At the PBEsol level, the (110) surface of Nb in Im-3m (13.9 Å film) shows a work function Φ of 4.62 eV. In the lab, it shows a work function of 4.63 eV ((110) face).